First-principles data

tetragonal Ag₂HgSnS₄ in I4̄2m, #121, +1% [001] uniaxial strain
functional: optB88-vdW
theoretical bandgap: 0.00 eV
experimental value: unstrained Ag2HgSnS4 (orthorhombic): band gap 1.38 eV (298 K)

CaB2SiO6 in R-3
functional: rSCAN
remark: doubtful: it includes the strain energy of another functional's geometry
formation enthalpy: -2.95 eV/atom

InGa2S2 in R3m
functional: LDA
theoretical bandgap: 0.00 eV

orthorhombic SnGe₅ in Imm2, #44, under biaxial strain of +3% in the (010) plane
functional: PET-MAD-S 1.6 (machine-learned potential)
wavenumber of the lowest-lying optical phonon at the Brillouin zone centre (negative if imaginary): 70.47 1/cm

orthorhombic Zr₃HfCN₃ in Amm2, #38
functional: GGA-PBEsol
cell volume per atom: 11.9 A^3/atom

hexagonal molybdenum(IV) telluride
functional: optB86b-vdW
theoretical bandgap: 0.71 eV
experimental value: band gap 1.0 eV (single crystal, resistivity versus temperature)

MgY2ScN in P4/mmm
functional: HSE06
C33: 154.5 GPa
C44: 76.88 GPa
isotropic Poisson ratio (VRH): 0.207
longitudinal sound velocity vl (polycrystalline): 6.355 km/s
aggregate shear-wave velocity VS: 3.861 km/s
Debye temperature ΘD from the average sound velocity: 456.6 K

tetragonal Al₇PSb₆ in I4̄m2, #119
functional: LDA
theoretical Eg (direct): 0.773 eV

trigonal ZrMo₃CN₃ in P3m1, #156
functional: rev-vdW-DF2
density of states N(E) averaged over approximately EF ± 0.2 eV: 0.383 states/eV per atom

cubic Rb₂BiIO₆ in Fm3̄m, #225
functional: MACE-MPA-0 (machine-learned potential)
bulk modulus K: 87 GPa

FeB2 in P6/mmm
functional: LDA
remark: without LO-TO splitting
top zone-centre optical mode: 824 1/cm

trigonal HfTi₂SiC₄ in P3m1, #156
functional: GGA-PBEsol
cell volume per atom: 12.8 A^3/atom

Si in Pbam
functional: r²SCAN
remark: without LO-TO splitting
top zone-centre optical mode: 533 1/cm
experimental value: Si (diamond cubic, Fd-3m): highest zone-centre phonon 520 cm⁻¹ (single crystal, micro-Raman)

rhombohedral B₇P₃As₂Sb₂ in R3m, #160
functional: PET-OMat-S (machine-learned potential)
C44: 101.4 GPa
isotropic Poisson ratio (VRH): 0.167
empirical Vickers hardness estimate: 16.48 GPa
longitudinal sound velocity vl (polycrystalline): 7.636 km/s
aggregate shear-wave velocity VS: 4.830 km/s
Debye temperature ΘD from the average sound velocity: 652.6 K

trigonal LiRuF₆ in P312, #149, under biaxial strain of +3% in the (112̄0) plane
functional: HSE06
cell volume per atom: 12.9 A^3/atom

BaPdGe3 in I4mm
functional: r²SCAN
density of states N(E) averaged over approximately EF ± 0.2 eV: 0.366 states/eV per atom
ħω_p (directional average): 4.966 eV
intraband plasma frequency ωp (E ∥ ab): 5.407 eV
c-axis Drude plasma frequency: 3.940 eV
ρ0λ averaged over transport directions: 16.50 10⁻¹⁶ Ω m²
resistivity–mean free path product in the basal plane: 14.66 10⁻¹⁶ Ω m²

tetragonal Fe₄HfSi₃ in P4/mmm, #123
functional: GGA-PBEsol
remark: doubtful: the average over energy may be far from the value at the Fermi level itself, and can even change the other way
density of states N(E) averaged over approximately EF ± 0.2 eV: 0.354 states/eV per atom

trigonal Cd₆Te₅Se in P31m, #157
functional: Stillinger-Weber (force field)
cell volume per atom: 32.9 A^3/atom

cubic carbon monoxide (CO) in P2₁3, #198
functional: vdW-DF3-opt2
remark: without LO-TO splitting
top zone-centre optical mode: 2116 1/cm
experimental value: highest zone-centre phonon 2139 cm⁻¹ (Raman scattering)

rhombohedral Zn₆PbS₆Se in R3m, #160, constrained to the Zn₆HgS₆Se lattice
functional: r²SCAN
theoretical Eg (direct): 1.410 eV

orthorhombic distrontium copper trioxide (Sr₂CuO₃) in Immm, #71, under biaxial strain of -1% in the (010) plane
functional: HSE06
cell volume per atom: 14.3 A^3/atom
experimental value: unstrained Sr2CuO3 (Immm): volume 14.54 Å³/atom (diffraction)

triclinic Hg₆S₂TeSe₃ in P1, #1
functional: r²SCAN
cell volume per atom: 29.3 A^3/atom

monoclinic Na₂TlInBr₄ in P2/m, #10, -1.5% [100] uniaxial strain
functional: r²SCAN
remark: without LO-TO splitting
top zone-centre optical mode: 155 1/cm

monoclinic HgSnZn₂Te₄ in C2/m, #12
functional: r2SCAN+SOC
density of states N(E) averaged over approximately EF ± 0.2 eV: 0.210 states/eV per atom

TaSi2 in Cmcm, on the lattice of HfSi2
functional: GGA-PBEsol
density of states N(E) averaged over approximately EF ± 0.2 eV: 0.457 states/eV per atom

trigonal YAlN₂ in P3m1, #156, under biaxial strain of -0.5% in the (101̄0) plane
functional: r²SCAN
theoretical bandgap: 2.24 eV

ReO3-type titanous fluoride
functional: r2SCAN+SOC
density of states N(E) averaged over approximately EF ± 0.2 eV: 0.566 states/eV per atom
highest spin magnetic moment among all atomic sites: 0.928 μB
maximum absolute m_orb over all atomic sites: 0.026 μB

rhombohedral SrAgIn₂ in R3m, #160
functional: HSE06
density of states N(E) averaged over approximately EF ± 0.2 eV: 0.333 states/eV per atom
average Fermi velocity: 8.414 10⁵ m/s

trigonal HfZrS₂Te₂ in P3m1, #156
functional: optPBE-vdW
C33: 25.26 GPa
C44: 4.26 GPa
isotropic Poisson ratio (VRH): 0.273

tetragonal Hf₂Cu₂Si₂AsP in P4mm, #99
functional: PET-OMat-S (machine-learned potential)
formation enthalpy: -0.58 eV/atom

trigonal Ti₂Si₃C₅ in P3m1, #156
functional: LDA
remark: doubtful: it includes the strain energy of another functional's geometry
formation enthalpy: -0.11 eV/atom

cubic Ti₃Sn in Pm3̄n, #223
functional: PBEsol+SOC
density of states N(E) averaged over approximately EF ± 0.2 eV: 1.704 states/eV per atom